Within GGA-PBE, AlTaO₄ in I4₁md is found to have a theoretical band-gap energy of 2.69 eV.
Ac₄N₂S₃ in C2/m was studied in HSE, where its theoretical band-gap energy equals 2.24 eV.
AgCdP₇ in P321 was studied in HSE, where its theoretical band-gap energy equals 2.05 eV.
Within r2SCAN+rVV10, RbLiSb₂O₆ in P6₃/mcm is found to have a theoretical band-gap energy of 3.75 eV.
Within r2SCANh, Ca₈Mg₈Ti₃Si₅O₃₂ in Pm is found to have a theoretical band-gap energy of 6.17 eV.
K₃NCl₆ in C2/m was studied in HSE, where its theoretical band-gap energy equals 3.80 eV.
Within HSE, AgCN in R3m is found to have a theoretical band-gap energy of 4.40 eV.
Within HSE06 with spin-orbit coupling, BaHfN₂ in P4/nmm is found to have a theoretical band-gap energy of 2.21 eV. When BaHfN2 (P4/nmm) is measured, the band gap is 2.17 eV (polycrystal, optical absorption edge).